Q: What does PET-MAD-S 1.6 (machine-learned potential) give for Na2SrSnS4 (I-42m)?
A: The lowest ω_opt(Γ) (< 0 if imaginary) is 32.03 cm^-1.

Q: What does HSE06@PBE give for ordered Ge0.25Si0.75 (Cm) (uniaxially strained by +1.5% along [100])?
A: The theoretical band-gap energy is 1.0 eV.

Task: estimate the rVV10 result for CNbSiSn (P3m1).
Answer: cell volume per atom 17 Å³/atom

Q: What does rev-vdW-DF2 give for TaMo3S4Se4 (P3m1) (+1% biaxial strain in the (0001) plane)?
A: The electronic DOS in a window of about ±0.4 eV centered on the Fermi energy is 0.209 states/eV per atom, the strain energy is 2.592 meV per atom and the mean in-plane stress (negative in compression) is 2.289 GPa.

Task: estimate the rev-vdW-DF2 result for CrSe2 (P-3m1) (+1.5% (0001) biaxial strain).
Answer: cell volume per atom 20 Å³/atom

Q: What does SevenNet-0 (machine-learned potential) give for BaO6PbTi2 (Pmm2) (uniaxially strained by +2% along [001]) (remark: doubtful: it relaxed to a cell whose proportions differ from the given one's by over 8%)?
A: The cell volume per atom is 14 Å³/atom.

Task: estimate the GW (G0W0@PBE) result for ScGaO3 (R3c).
Answer: theoretical lowest direct bandgap 5.640 eV

Task: estimate the PET-OMat-S (machine-learned potential) result for rutile O2V (P42/mnm) (remark: doubtful: it relaxed to a cell whose proportions differ from the given one's by over 8%).
Answer: cell volume per atom 10 Å³/atom
When it is measured, the volume is 9.77 Å³/atom (diffraction).

Task: estimate the PBEsol result for Ag3CuO2 (R-3m).
Answer: cell volume per atom 16 Å³/atom

Q: What does PET-OMat-S (machine-learned potential) give for Hf2TaNbC4 (C2/m) (-1% biaxial strain in the (001) plane)?
A: The strain energy is 4.442 meV per atom and the mean in-plane stress (negative in compression) is -6.090 GPa.

Task: estimate the LDA result for B2Ga3P3Sb2 (R3m) (remark: doubtful: it includes the strain energy of another functional's geometry).
Answer: formation energy 0.1 eV/atom

Task: estimate the r²SCAN result for C14 Fe2Ti (-2.4% (0001) biaxial strain) (remark: doubtful).
Answer: net magnetic moment μ 1.0 μB per atom

Task: estimate the GFN1-xTB (tight binding) result for ordered Ga0.75Al0.25As (P3m1) (uniaxially strained by +1.2% along [0001]).
Answer: strain energy 1.110 meV per atom and uniaxial tensile stress (negative in compression) 1.242 GPa

Task: estimate the MACE-MPA-0 (machine-learned potential) result for AgInFe2Te4 (I-42m).
Answer: G_VRH 14.32 GPa and isotropic Young's modulus in the Voigt–Reuss–Hill (VRH) scheme 38.66 GPa

Task: estimate the PBEsol result for CoSi4Ti3 (Pm).
Answer: theoretical density 4.777 g/cm^3, ⟨dNN⟩ 2.432 angstrom, lattice parameter along the a axis 4.888 angstrom, lattice parameter b 3.664 angstrom, c-axis lattice parameter 6.120 angstrom and β (conventional cell) 92.79 degrees

Task: estimate the PBE+D3(BJ) result for ReMoS2Se2 (Pm).
Answer: cell volume per atom 18 Å³/atom

Task: estimate the PBE result for BiN4Sc2Ta (P-6m2) (uniaxially strained by -3% along [1-100]).
Answer: average transverse strain 0.784 %

Q: What does WC give for wurtzite InP (P63mc)?
A: The theoretical band-gap energy is 0.4 eV.
In the lab, InP (P63mc) shows a band gap of 1.42 eV (nanostructure, 300 K, photoluminescence).

Task: estimate the PET-OMAD-S (machine-learned potential) result for BIn2PSb2 (P3m1).
Answer: bulk modulus B0 59 GPa

Task: estimate the PET-MAD-S 1.6+D3(BJ) (machine-learned potential) result for AlB5N3Sb3 (C2).
Answer: cell volume per atom 18 Å³/atom

Q: What does revPBE give for W8CoPtSi2 (P422) (remark: doubtful: it includes the strain energy of another functional's geometry)?
A: The formation energy is 0.0 eV/atom.

Q: What does PET-MAD-S 1.6 (machine-learned potential) give for In4Ga4P5As3 (Cm) (Cm order with 58% unlike pairs)?
A: The E_rel (reference: Cm ordering, 50% unlike pairs) is -1.238 meV per atom.

Task: estimate the PBE result for Ag2LaLi (P4/mmm).
Answer: cell volume per atom 24 Å³/atom

Task: estimate the HSEsol result for CaO3Ti (Pm-3m) (lattice parameters set to PbTiO3 values).
Answer: theoretical band-gap energy 3.2 eV
Experimentally, unstrained CaO3Ti (Pnma) has a band gap of 3.4 eV (ceramic, approximate).